Simulation summary

- CsCl-type TlBr in Pm-3m, No. 221, geometry optimized at the r²SCAN+rVV10 level: hybrid DFT (HSE06) (remark: on the structure from r²SCAN+rVV10) electronic permittivity 5.53; vs measured: electronic permittivity 5.64 (2 K)
- rhombohedral Sb2Te3, geometry optimized at the r²SCAN+rVV10 level: hybrid DFT (HSE06) (remark: on the structure from r²SCAN+rVV10) electronic permittivity 33.8; vs measured: electronic permittivity 51 (in the basal plane)
- Cs2W3O9(TeO3) in P63, No. 173: r²SCANh electronic permittivity 3.89
- LiBaF3 in Pm-3m, on the r2SCAN structure: r²SCAN with spin-orbit coupling, by independent particles and with the shift to HSE06's gap electronic permittivity 2.43
- zincospiroffite (Zn2Te3O8): DFT (r2SCAN) electronic permittivity 4.04
- wolframite-type MgMoO4 in P2/c, No. 13: DFT (r2SCAN) electronic permittivity 4.49
- chalcopyrite CdSiAs2, structure relaxed at the r²SCAN level: r²SCAN with independent particles and HSE06's gap electronic permittivity 10.7; vs measured: electronic permittivity 11.6 (in the basal plane)
- Ba3MgTa2O9 in P-3m1, No. 164: DFT (LDA) electronic permittivity 4.68
- B4C in Cm, on the r2SCAN+rVV10 structure: DFT (r2SCAN) electronic permittivity 6.78
- SmNbO4 in C2/c, No. 15: r²SCANh electronic permittivity 4.27
- B1 AgCl: revPBE+D3 electronic permittivity 5.04; vs measured: electronic permittivity 4.04 (square of refractive index)
- double perovskite Ca2InNbO6: hybrid DFT (HSE06) electronic permittivity 4.12
- Ba2GdNbO6 double perovskite in I4/m, No. 87, structure relaxed at the r²SCAN level: hybrid DFT (HSE06) (remark: on the structure from r²SCAN) electronic permittivity 4.27
- orthorhombic perovskite SmScO3: BLYP electronic permittivity 4.73
- zincblende CuCl in F-43m, No. 216, structure relaxed at the r²SCAN level: r²SCAN with independent particles and r²SCAN's gap electronic permittivity 4.71; vs measured: electronic permittivity 3.6 (γ)
- calcite CaCO3: r²SCAN+D3 electronic permittivity 2.64; vs measured: electronic permittivity 2.182 (calcite, along c, extrapolated from visible refractive index, refractive index dispersion)
- cubic CeO2: DFT (PBEsol) electronic permittivity 7.77; vs measured: electronic permittivity 5.31 (fluorite)
- euclase (BeAlSiO4(OH)): DFT (LDA) electronic permittivity 2.91
- SrGa2S4 in Fddd, No. 70: B3LYP electronic permittivity 4.58
- α-KNO3 in Pnma, No. 62: B3LYP electronic permittivity 1.98
- orthorhombic I in Cmce: PBE0 electronic permittivity 5.62
- K2Mo2O7 in P-1, No. 2: BLYP electronic permittivity 3.06
- α-ZnMoO4: DFT (PBE) electronic permittivity 3.61
- 2H-SnS2 in P-3m1, No. 164: HSEsol electronic permittivity 6.00; vs measured: electronic permittivity 7.6 (in the basal plane)